Calculated properties

[HSE06] Sc2PtPdGa4 in Amm2, orthorhombic, (010) face, 6.3 Å film (remark: doubtful: it includes the strain energy of another functional's geometry): specific surface energy = 1.6 J m-2
[GGA-PBEsol] Mg2RhAu in Fm-3m, cubic, (110) face, 6.7 Å film: specific surface energy = 1.3 J m-2
[r²SCAN] SrPt2SnAs in P21/m: a-axis lattice constant = 4.564 Å, cell parameter along the b axis = 4.490 Å, c-axis length = 10.44 Å, mass density = 10.42 g cm⁻³, average distance from each atom to its closest neighbor = 2.679 Å, conventional unit-cell parameter β = 90.48 deg
[HSE06] hP12-WB2, W-site Ir, 1 in 16: substitutional energy = 1.6 eV
[HSE06] Mg3NbIr4 in P4/mmm, Sn substituting for Mg (site 3 of 3), 1 in 12: substitutional energy = -0.3 eV
[r2SCAN+D3(BJ)-ATM] Pd8InSn2 in Immm, orthorhombic, (001) face, 18.2 Å film: computed energy gap = 0.0 eV
[optB86b-vdW] MnCu2Al Heusler alloy in Fm-3m, cubic: magnetic moment = 0.9 Bohr magnetons per atom; vs observed: saturation moment per atom 1.03 μB (L21, spontaneous magnetisation at 4.2 or 5 K)
[DD-r2SCANH] MgBeSi2P4 in I-4, tetragonal, Si-site In (site 1 of 2), 1 in 10: computed electronic gap between occupied and empty levels = 0.000 eV
[r²SCAN] LaCoC in P21/c, monoclinic, (010) face, 9.3 Å film: average distance from each atom to its closest neighbor = 2.066 Å, slab thickness between the outermost nuclei = 8.325 Å, minimum interatomic distance = 1.789 Å
[GGA-PBEsol] LaSc2Ga4 in Immm (remark: without LO-TO splitting): highest optical phonon frequency at Γ = 244 cm⁻¹
[HSE06] TiTa5Ni2 in P-4m2, tetragonal: volume = 16 A^3/atom
[HSE06] In2Al in Fddd, orthorhombic, neutral In monovacancy (13-fold site), 36-atom cell: average DOS within approximately ±0.4 eV of the Fermi level = 0.400 states/eV per atom
[HSE06+D3] Ti3Br2Cl4 in P1, triclinic: mass density = 4.029 g cm⁻³, average distance from each atom to its closest neighbor = 2.468 Å, a-axis lattice constant = 5.675 Å, cell parameter along the b axis = 5.678 Å, c-axis length = 6.806 Å, average distance between Cl and its 3 nearest neighbours = 2.439 Å
[r²SCAN] stishovite (SiO2), Si-site Na, 25% Na: computed maximum bandgap in the neighbourhood of the Fermi energy = 4.171 eV, computed electronic gap between occupied and empty levels = 0.000 eV; vs observed: undoped SiO2 (P42/mnm): optical gap 8.75 eV (single crystal, 290 K, optical absorption threshold)
[GGA-PBEsol] Au2Cu8Si in C2/m, monoclinic, (100) face, 6.3 Å film: average DOS within approximately ±0.2 eV of the Fermi level = 0.380 states/eV per atom
[PET-OMat-S (machine-learned potential)] Ba2HgO2Br2 in C2/m, Te substituting for Br, 1 in 8: substitutional energy = 2.7 eV